Th3Sb4 (I-43d): calculated and measured properties

Lattice constant a
- calculated, r2SCAN: 9.463 Å
- measured: 9.372 Å (Th3P4 type (D7_3), X-ray diffraction)
- measured: 9.366 Å
- measured: 9.353 Å (body-centred cubic)

Volume
- calculated, r2SCANh: 30.12 Å³/atom
- calculated, HSE06: 29.74 Å³/atom
- calculated, HSEsol: 29.06 Å³/atom
- calculated, r2SCAN+rVV10: 29.88 Å³/atom
- calculated, r2SCAN: 30.28 Å³/atom
- measured: 29.51 Å³/atom (diffraction)

Lattice thermal conductivity at 300 K
- calculated, r2SCAN+rVV10: 3.2 W/(m K)
- calculated, Boltzmann equation in r2SCAN: 2.78 W/(m K)
- measured: 7.48 W/(m K) (thermal conductivity)